Computed values

O₄SiSn (Cmmm), on the lattice of TiSiO4
functional: LDA
static εr: 10.3

Ag₂BrCuS₃Te (Cm)
functional: PBE
remark: doubtful
static εr: 12.2

BN (F4̄3m), at 1.5 GPa
functional: r²SCAN+D3(BJ)
static εr: 6.9
lab value: BN (F-43m) at ambient pressure: static permittivity = 6.8

AlInP₂ (P4̄m2), +2% biaxial strain in the (001) plane, other dimensions held
functional: PBEsol
remark: doubtful
static εr: 12.7

half-Heusler HfNiSi, +1.5% biaxial strain in the (001) plane
functional: PBEsol
remark: doubtful
static εr: 24.6

CdMgO₃Zn (Imm2), -3% uniaxial strain along [100]
functional: PBE
remark: doubtful
static εr: 9.9

α-quartz SiO2 (P3221)
functional: LDA
static εr: 4.7
lab value: static permittivity = 4.58 (quartz)

ScCdInO4 (R3m), at 5 GPa
functional: PBEsol
static εr: 12.4